Computed values

formula & space group & case & theory & remark & result & experiment \\
\hline
Ti₂Ag(001) surface & I4/mmm & 6.0 Å film & WC & doubtful: it includes the strain energy of another functional's geometry & surface energy 3.10 J/m² & - \\
HfTiSSe₃ & P3m1 & point defect Sb_Se (site 3 of 3), 1 in 12 & PBE+D3(BJ) & - & substitution energy 1.80 eV & - \\
Mo₃RuSi₄ & P6̄m2 & - & AM05 & - & density of states within about 0.4 eV of the Fermi level 0.383 states/eV per atom & - \\
molybdenum phosphide (MoP) & P6̄m2 & (112̄0) surface plane, 6.5 Å film & PBE & - & surface energy 2.31 J/m² & - \\
Cs₄Li₂InGaCl₁₂ & I4/mmm & - & PBEsol & doubtful: the cell and its end members may not have kept one structure & energy of mixing from Cs2LiInCl6 and Cs2LiGaCl6 in the P4/mmm structure -1.502 meV/atom & - \\
MgCdTe2 & R3m & V substituting for Cd, under +0.75% of biaxial strain in the (0001) plane ({111} on the underlying cubic axes), 14.3% V & HSE06 & doubtful & calculated widest gap near the Fermi level 1.545 eV & - \\
MgAg(101̄0) surface & R3̄m & 4.3 Å film & PBE & doubtful: it includes the strain energy of another functional's geometry & surface energy 0.75 J/m² & - \\
zinc chromite (ZnCr₂O₄) & I4₁/amd & point defect Oᵢ (q = 0), 28-atom cell & r2SCAN & - & largest shift of a host atom 0.683 Å & - \\
Sr4ZrTi3O12 & Im-3m & - & PBE & - & density 5.048 g/cm³; mean distance to the nearest neighbour 2.140 Å; lattice constant a 7.997 Å; mean distance from Ti to its 6 nearest neighbours 1.978 Å; mean distance from Zr to its 6 nearest neighbours 2.062 Å & - \\
CdHgBr₄ & - & ultrathin sheet & PBE & - & ionization energy 7.08 eV & - \\
BiSbTe3 & R3m & sheet, 1 layer & HSE06@PBE & doubtful & ionization energy 5.23 eV & - \\
CoPtGeSi & P2₁ & - & PBE & - & volume 14.2 Å³ per atom & - \\
LaYAl₂O₆ & R32 & point defect Lu_Y, 1 in 4 & PBE & - & substitution energy 0.11 eV & - \\
demicheleite-(I) (bismuth sulfoiodide) & Pnma & (010) surface plane, 4.2 Å film & PBEsol & - & calculated band gap 2.29 eV & bulk BiSI (Pnma): band gap = 1.63 eV (band-edge photoluminescence peak at room temperature) \\
rock-salt BaS & Fm-3m & (110) surface, 17.8 Å film & PBE0@PBE & - & electron affinity 1.50 eV & BaS (cubic, Fm-3m): electron affinity = 0.84 eV (800 K) \\
tin(II) telluride (SnTe) & R3̄m & ultrathin sheet, 2 layers & LDA & - & electron affinity 4.13 eV & SnTe (cubic, Fm-3m): electron affinity = 4.5 eV (298 K) \\